First-principles data

Compound & Symmetry & Case & Method & Result & observed \\
\hline
cubic CrSe$_{2}$ & Pa-3, cubic & - & r2SCAN & a-axis lattice constant 6.122 angstrom; density ρ 6.078 g/cc; mean nearest-neighbor separation 2.527 angstrom; average distance between Se and its 4 nearest neighbours 2.592 angstrom & - \\
cubic Ta$_{3}$Ru & Pm-3n, cubic & - & r2SCAN & a-axis lattice constant 5.141 angstrom; density ρ 15.74 g/cc; mean nearest-neighbor separation 2.646 angstrom & - \\
monoclinic Ga$_{2}$S$_{3}$ & - & - & r2SCAN & a-axis lattice constant 11.26 angstrom; lattice parameter b 6.457 angstrom; lattice parameter c 7.060 angstrom; density ρ 3.561 g/cc; mean nearest-neighbor separation 2.247 angstrom; β angle of the conventional unit cell 121.1 degrees & a = 11.127, b = 6.412, c = 7.038 Å (monoclinic alpha'-Ga2S3, 300 K, powder XRD, on the paper's own axes), density 3.77 g/cm³ (monoclinic, wurtzite superstructure) \\
C & Fd-3m & - & r2SCAN+rVV10 & a-axis lattice constant 3.561 angstrom; density ρ 3.534 g/cc; mean nearest-neighbor separation 1.542 angstrom; shortest C nearest-neighbor distance 1.542 angstrom & a = 3.567 Å (diamond, 298 K, natural specimen, X-ray diffraction), density 3.51 g/cm³ (diamond, 298 K, type I) \\
trigonal InGa$_{5}$P$_{5}$Sb & P3m1, trigonal & - & r2SCAN & a-axis lattice constant 3.973 angstrom; lattice parameter c 19.74 angstrom; density ρ 4.554 g/cc; mean nearest-neighbor separation 2.400 angstrom; shortest bond length from In to its first coordination sphere 2.493 angstrom; longest In–X distance (X = first-shell neighbor) 2.557 angstrom & - \\
monoclinic MoSTe & Cm, monoclinic & -3% strain applied along the [010] axis & r2SCAN+D3(BJ) & a-axis lattice constant 13.98 angstrom; lattice parameter b 3.250 angstrom; lattice parameter c 10.10 angstrom; density ρ 6.547 g/cc; mean nearest-neighbor separation 2.499 angstrom; shortest bond length from Mo to its first coordination sphere 2.395 angstrom & - \\
orthorhombic AlBP$_{2}$ & Pmn2$_{1}$, orthorhombic & +0.8% strain applied along the [001] axis & r2SCAN & a-axis lattice constant 3.469 angstrom; lattice parameter b 6.305 angstrom; lattice parameter c 5.779 angstrom; density ρ 2.620 g/cc; mean nearest-neighbor separation 2.079 angstrom; shortest bond length from P to its first coordination sphere 1.974 angstrom & - \\
rhombohedral Ba$_{3}$As$_{2}$O$_{8}$ & R-3m, rhombohedral & - & r2SCAN & a-axis lattice constant 5.783 angstrom; lattice parameter c 21.29 angstrom; density ρ 5.573 g/cc; mean nearest-neighbor separation 1.914 angstrom & a = 5.753, c = 21.18 Å (trigonal), density 5.6 g/cm³ (trigonal) \\